DFT results

Crystal & Symmetry & Method & Cell volume per atom [Å³/atom] & expt. \\
\hline
B1 InP & - & PET-OMAD-S (machine-learned potential) & 20.4 & InP (F-43m): volume 25.27 Å³/atom (diffraction) \\
Pd₅PtSn₂ & I4/mmm & SevenNet-0 (machine-learned potential) & 16.6 & - \\